[DFT-PBEsol] Cd6S2Se3Te [Cm], -0.8% biaxial strain in the (001) plane: energy relative to the unstrained cell = 0.701 meV/atom, mean in-plane stress, positive in tension = -0.479 GPa
[PET-OMat-S (machine-learned potential)] Ru3AgCo3 [R3m] (remark: without LO-TO splitting): highest zone-center phonon frequency = 257 cm-1
[DFT-HSE06] ZrScP4 [P6/mmm] (remark: without LO-TO splitting): highest zone-center phonon frequency = 249 cm-1
[DFT-r2SCAN] In3Ag2Co2Sb3 [P3m1]: volume = 21.3 Å³/atom
[r2SCAN+D3(BJ)] Mo3Se4Te2 [P3m1]: calculated band gap = 0.62 eV
[GAM] Mo2ZnC [R3m]: density of states within about 0.2 eV of the Fermi level = 0.605 states/eV per atom, mean Fermi velocity = 3.833 10⁵ m/s
[DFT-HSE06] CsRbNiI5 [Imm2]: volume = 46.0 Å³/atom
[HISS+SOC] ZrPdGe [Pnma]: volume = 16.9 Å³/atom
[DFT-PBEsol] Hf4Fe3Zn [P4/mmm]: bulk modulus = 166 GPa
[DFT-HSE06] PbZrO3 [Pbam], +2% biaxial strain in the (001) plane: lattice constant a = 6.036 Å, lattice constant b = 12.03 Å, lattice constant c = 8.109 Å, density = 7.816 g/cm³, mean distance to the nearest neighbour = 2.135 Å, shortest distance from Zr to its first shell of neighbours = 2.029 Å; vs experimental value: PbZrO3 (distorted perovskite, Pbam): a = 4.13 Å (pseudocubic subcell; superstructure cell is 3 times this, on the paper's own axes); unstrained PbZrO3 (Pbam): density 8.3 g/cm³
[DFT-r2SCAN] SrAgAuSiTe3Se [P1]: hole mass (harmonic mean over directions) = 0.314 m_e
[MACE-MPA-0 (machine-learned potential)] HfSnSi4CGe5 [R3] (remark: doubtful: it relaxed to a cell whose proportions differ from the given one's by over 8%): elastic constant C11 = 18.47 GPa, elastic constant C12 = 78.00 GPa, elastic constant C13 = 48.96 GPa, elastic constant C33 = 100.8 GPa, elastic constant C44 = -11.12 GPa
[DFT-HSE06] rock salt titanium monocarbide [Fm-3m], +0.5% [110] uniaxial strain: density of states within about 0.2 eV of the Fermi level = 0.092 states/eV per atom
[PET-OMat-S (machine-learned potential)] RuAl2 [I4/mmm], +1.5% biaxial strain in the (100) plane: volume = 14.3 Å³/atom
[optB88-vdW] RbAuCl4 (rubidium tetrachloroaurate) [P21/c] (remark: doubtful): hole mass (harmonic mean over directions) = 2.691 m_e
[r2SCAN+D3(BJ)] C28H14F2N4 [P-1] (remark: doubtful: the gap is so narrow that the bands may be inverted): hole mass (harmonic mean over directions) = 0.619 m_e
[WC] ScBiS3 [P-1], P-1-type order, 75% pairs of dissimilar atoms (remark: doubtful: it includes the strain energy of another functional's geometry): formation energy = -1.18 eV/atom
[DFT-PBEsol] SrPdH6 [R-3m]: static dielectric constant = 13.9
[DFT-PBEsol] AgBC4PN3 [R3m], +2.4% uniaxial deformation along [11-20], cell otherwise fixed (remark: doubtful): hole mass (harmonic mean over directions) = 2.224 m_e
[HSE06+D3(BJ)] C8H8N2O2 [C2/c], at p = 3 GPa: calculated smallest direct gap = 3.561 eV
[SevenNet-0 (machine-learned potential)] Y3InS6 [Cmc21], -0.75% uniaxial strain along [100]: volume = 23.9 Å³/atom
[DFT-r2SCAN] copper(II) molybdate-III [P-1], (001) in-plane biaxial strain of +2%, no out-of-plane cell relaxation: mean distance to the nearest neighbour = 1.847 Å, shortest distance from Cu to its first shell of neighbours = 1.955 Å, longest distance from Cu to its first shell of neighbours = 2.004 Å
[PBE0@PBE] Rb3Ag3As2 [R-3m]: calculated band gap = 2.63 eV
[MACE-MPA-0 (machine-learned potential)] cubic inverse perovskite Ca3GeO: volume = 21.9 Å³/atom; vs experimental value: volume 21.14 Å³/atom (diffraction)
[DFT-PBEsol] In4Al3P6Sb [R3m]: hole mass (harmonic mean over directions) = 0.243 m_e
[PET-OMat-S (machine-learned potential)] 15R-ZnS [R3m]: volume = 20.2 Å³/atom; vs experimental value: volume 19.85 Å³/atom (15-layer polytype, diffraction)
[rVV10] Pb4Sb6S13 [P1], at p = 1 GPa: hole mass (harmonic mean over directions) = 1.289 m_e
[DFT-PBEsol] WNi7 [Fm-3m]: volume = 11.0 Å³/atom
[MACE-MPA-0 (machine-learned potential)] Mg5AgIn [P4/mmm] (remark: without LO-TO splitting): highest zone-center phonon frequency = 233 cm-1
[DFT-PBEsol] LaPd4Zn [Cmmm]: formation energy = -0.70 eV/atom
[optPBE-vdW] TaCo2 [Fd-3m], on the lattice of PuCo2: lowest optical phonon at the zone centre (negative if imaginary) = -76.69 cm⁻¹
[DFT-PBEsol] CoNi3Se4 [P-43m], biaxially strained by -0.5% in the (110) plane (remark: doubtful: differences from other cells or methods may come from unequal k-meshes, smearings or other settings): magnetocrystalline anisotropy (positive for an easy axis) = 0.000 meV/atom, magnetocrystalline anisotropy per volume (positive for an easy axis) = 0.001 MJ/m³